Computed values

With r2SCAN+U, we obtain for cubic Ba₂CoO₆Te (Fm3̄m) an energy separation to the next valence band of the same spin of 0.07 eV. Calculations on rhombohedral AuIn₄Rh₂ (R3̄m) with r2SCAN yield a σ_abs/V for a small spherical nanoparticle in water at λ = 400–700 nm of 20 μm²/μm³ and a σ_abs/V for a small spherical nanoparticle in water at λ = 700–1350 nm of 5.4 μm²/μm³. Calculations on Ta4Ru5Sn (P4/mmm) with r2SCAN yield a σ_abs/V for a small spherical nanoparticle in water at λ = 400–700 nm of 7.9 μm²/μm³ and a σ_abs/V for a small spherical nanoparticle in water at λ = 700–1350 nm of 6.3 μm²/μm³. With r2SCAN, we obtain for orthorhombic In₄PtSc (Cmcm) a N(E_F) including spin-orbit coupling of 0.26 per eV per atom. With r2SCAN, we obtain for tetragonal Ir₂MgV (P4/mmm) an elastic modulus c11 of 368 GPa, an elastic modulus c12 of 98.4 GPa, an elastic modulus c13 of 150 GPa, an elastic modulus c33 of 216 GPa, an elastic modulus c44 of 124 GPa and an elastic modulus c66 of 96.6 GPa. With r2SCAN, we obtain for hexagonal BeCrDy₃S₇ (P6₃) a μ_net without 4f moments of 0.00 μB per formula unit. With r2SCAN, we obtain for orthorhombic CuEr₂KSe₄ (Cmcm) a heat of formation of -1.75 eV atom⁻¹. With r2SCAN, we obtain for cubic Ag₆CaY (Pm3̄) a mean Bader atomic volume of calcium of 12.8 Å³, a mean Bader atomic volume of yttrium of 15.3 Å³ and a mean Bader atomic volume of silver of 22.3 Å³. With r2SCAN, we obtain for hexagonal Cu₃Rh₂Y (P6/mmm) a L* value of 82, a CIELAB a* (+ red, − green) of 0.00, a b* of 2 and a metric chroma C*_ab of 2. Calculations on SrCo2Ga2 (I4/mmm) with r2SCAN yield an orbital-resolved DOS at E_F for Sr 4d (eV⁻¹ per Sr atom) of 0.051, an orbital-resolved DOS at E_F for Co 3d (eV⁻¹ per Co atom) of 0.11, an orbital-resolved DOS at E_F for Ga 4s (eV⁻¹ per Ga atom) of 0.003 and an orbital-resolved DOS at E_F for Ga 4p (eV⁻¹ per Ga atom) of 0.075. Calculations on monoclinic PSb₃Sn₂Zn₂ (C2) with GW (G0W0 from r2SCAN) yield a theoretical E_g (direct) of 0.56 eV, a Z_VBM of 0.74, a QP renormalization factor Z_CBM of 0.75, a theoretical band-gap energy (incl. SOC) of 0.44 eV and a theoretical direct band gap with SOC of 0.44 eV. Calculations on rhombohedral S₃Se₄Y₈Zn (R3̄m) with r2SCAN yield a theoretical bandgap of 0.00 eV. With r2SCAN+U, we obtain for tetragonal Co₂O₅P (I4₁/amd) (remark: One compound that might be among its lowest competing phases, Co6(P3O10)(P2O7)2 (from the Materials Project, space group P2_1/m, with 74 atoms in its primitive cell), went uncalculated, so the energy above the hull may be too low) a convex hull distance ΔE_hull of 43 meV atom⁻¹. With HSE06, we obtain for rhombohedral Ag₆ClF₇ (R3) a theoretical bandgap of 0.25 eV. With r2SCAN, we obtain for orthorhombic AgCu₂Y₂ (Cmmm) a modulus of elasticity in shear of 21.9 GPa, a Young's modulus of 60.0 GPa, a Poisson's ratio of 0.37, a crystallographic density D_x of 6.73 g/cc, a bulk modulus B of 75.4 GPa and a universal anisotropy index A^U of 0.43. With r2SCAN+rVV10, we obtain for triclinic Ba₃Bi₄Pt₄ (P1̄) a ħω_p of 2.85 eV, a Fermi velocity v_F (rms) of 4.19 ×10⁵ m/s, a figure of merit ρ_0λ of 26.6 ×10⁻¹⁶ Ω m², a minimum plasma energy ħω_p of 2.57 eV, a maximum plasma frequency of 3.14 eV and a ρ × λ (best axis) of 22.8 ×10⁻¹⁶ Ω m². With r2SCAN+rVV10, we obtain for triclinic C₂₄H₁₆CoN₁₀Se₂ (P1̄) a conduction-band effective mass of 9.40 m0. With r2SCAN+U, we obtain for Ce3PuO7 (Cmcm) a magnitude of the Pu spin magnetic moment with spin-orbit coupling of 3.39 μ_B and a total spin magnetization with SOC of 5.81 μB per formula unit. With r2SCAN, we obtain for LuRuGa2 (P21/m) a nearest-neighbour spacing d(Ga–Ga) of 2.50 Å, a distance between the nearest ruthenium and gallium atoms of 2.58 Å and a distance between the nearest lutetium and ruthenium atoms of 2.76 Å. With r2SCAN+rVV10, we obtain for KCdGeAs2 (P-1) a number of 3p electrons per potassium atom in filled states of 6.0, a centre of gravity of the occupied K 3p states with respect to the top of the valence band of -14.40 eV, a number of 4d electrons per cadmium atom in filled states of 10, a centre of gravity of the occupied Cd 4d states with respect to the top of the valence band of -8.62 eV, a number of 4s electrons per germanium atom in filled states of 1.3 and a centre of gravity of the occupied Ge 4s states with respect to the top of the valence band of -8.93 eV. Calculations on orthorhombic GaGd₂O₇Sb (Imma) with r2SCAN shifted to the HSE06 gap yield a n (E ∥ a, λ = 589 nm) of 2.05, a refractive index along the b axis at 589 nm of 2.02 and a n_c(589 nm) of 2.03. With r2SCAN+U, we obtain for triclinic Ni₂O₄Zn (P1) an effective density of states at the valence band edge at 300 K of 8.7e+19 per cm³, an energy separation to the next valence band of the same spin of 0.02 eV and an energy separation between the spin-up and spin-down valence-band maxima of 0.62 eV. Calculations on orthorhombic EuNb₂O₆ (Pnma) with r2SCAN yield an absolute value of the nuclear quadrupole coupling constant of niobium of 41.9 MHz and a Nb NQR frequency ν_NQR (highest line) of 6.71 MHz. Calculations on cubic MnMoTaTi (F4̄3m) with r2SCAN yield a N(E_F) including spin-orbit coupling of 0.91 per eV per atom.